In experiments on In2Li3 (R-3m), a = 4.748, c = 14.74 Å (diffraction). We ran DFT (r2SCAN) on In₂Li₃ (space group R-3m, No. 166) and found that its unit-cell edge length a is 4.738 Å, its unit cell dimension c is 14.62 Å, its ρ is 4.390 g cm⁻³, its ⟨dNN⟩ is 2.852 Å and its average bond length from Li to its 8 closest atoms is 2.902 Å.
When Ta₅ZrC₆ (space group P-3m1, No. 164) is calculated with DFT (PBEsol), the unit-cell edge length a is 3.166 Å and the unit cell dimension c is 15.52 Å.
When ZnCd₃S₂Te₂ (space group Cmm2, No. 35) is calculated with DFT (r2SCAN), the unit-cell edge length a is 8.589 Å, the unit-cell edge length b is 8.715 Å and the unit cell dimension c is 6.061 Å.
In the lab, ZrO2 (Fm-3m) shows a = 5.07 Å (fluorite) and a density of 6.09 g/cm³ (cubic, theoretical (fully dense)). When cubic ZrO₂ (space group Fm-3m, No. 225) is calculated with DFT (PBEsol), the unit-cell edge length a is 5.064 Å, the ρ is 6.302 g cm⁻³, the ⟨dNN⟩ is 2.193 Å and the average bond length from Zr to its 8 closest atoms is 2.193 Å.
When GaAuSc₂Te₅ (space group P3m1, No. 156) is calculated with rev-vdW-DF2, the unit-cell edge length a is 4.136 Å and the unit cell dimension c is 16.77 Å.
We ran DFT (PBEsol) on NiCoGe₂Si₂ (space group R-3m, No. 166) and found that its unit-cell edge length a is 3.862 Å, its unit cell dimension c is 19.09 Å, its ρ is 6.447 g cm⁻³, its ⟨dNN⟩ is 2.339 Å and its shortest interatomic distance is 2.321 Å.
We ran DFT (r2SCAN) on As at the Se position (next to 1 Hg and 3 Mg) in Mg₃HgS₂Se₂ (space group P3m1, No. 156) (with 12.5% arsenic) and found that its unit-cell edge length a is 4.142 Å, its unit cell dimension c is 13.60 Å, its average bond length at the dopant site (4 nearest neighbors) is 2.565 Å and its relative change in mean atomic volume is 0.117 %.
We ran DFT (PBE) on As at the S position in wurtzite CdS (space group P6₃mc, No. 186) (5.56% As doping, -0.8% biaxial strain in the (0001) plane) and found that its unit-cell edge length a is 4.167 Å, its unit cell dimension c is 6.937 Å, its average bond length at the dopant site (4 nearest neighbors) is 2.621 Å and its relative change in mean atomic volume is 0.788 %.
We ran DFT (PBEsol) on P substituting for Sn (site 4 of 5) in Sn5Si (space group P-3m1) (1 in 30) and found that its unit-cell edge length a is 4.481 Å, its unit cell dimension c is 21.94 Å, its average bond length at the dopant site (4 nearest neighbors) is 2.519 Å and its relative change in mean atomic volume is -1.176 %.
We ran DFT (PBEsol) on Mn at the Ir position in Ga₃Ir (space group P4₂/mnm, No. 136) (with 12.5% manganese) and found that its unit-cell edge length a is 6.468 Å, its unit cell dimension c is 6.640 Å, its average bond length at the dopant site (8 nearest neighbors) is 2.418 Å and its relative change in mean atomic volume is -0.755 %.
When Al substituting for Ge in Ni2Ge (space group P63/mmc) (1 in 12) is calculated with DFT (PBEsol), the unit-cell edge length a is 3.977 Å, the unit cell dimension c is 5.003 Å, the average bond length at the dopant site (11 nearest neighbors) is 2.514 Å and the relative change in mean atomic volume is -0.081 %.
When substitutional Zn in face-centered cubic Ru (1/27 substitution) is calculated with DFT (PBE), the unit-cell edge length a is 3.810 Å, the average bond length at the dopant site (12 nearest neighbors) is 2.741 Å and the relative change in mean atomic volume is 0.183 %.
When AgBeP (space group P4/nmm) is calculated with DFT (PBE), the unit-cell edge length a is 3.706 Å, the unit cell dimension c is 6.429 Å, the ρ is 5.560 g cm⁻³, the ⟨dNN⟩ is 2.349 Å and the average bond length from Ag to its 9 closest atoms is 2.882 Å.
We ran DFT (PBE) on Ag at the Pt position in Ni₂Pt₂Co₃ (space group I4/mmm, No. 139) (with 10% silver) and found that its unit-cell edge length a is 2.656 Å, its unit cell dimension c is 24.69 Å, its average bond length at the dopant site (12 nearest neighbors) is 2.691 Å and its relative change in mean atomic volume is 0.319 %.
When Li at the Zn position in Zn₄TeSe₃ (space group P-43m, No. 215) (1/16 substitution) is calculated with DFT (PBE), the unit-cell edge length a is 5.847 Å, the average bond length at the dopant site (4 nearest neighbors) is 2.557 Å and the relative change in mean atomic volume is -0.309 %.
We ran DFT (PBEsol) on ZrZnCu₂S₄ (space group I-42m, No. 121) and found that its unit-cell edge length a is 5.438 Å, its unit cell dimension c is 10.50 Å, its ρ is 4.407 g cm⁻³, its ⟨dNN⟩ is 2.308 Å and its average bond length from Zr to its 4 closest atoms is 2.423 Å.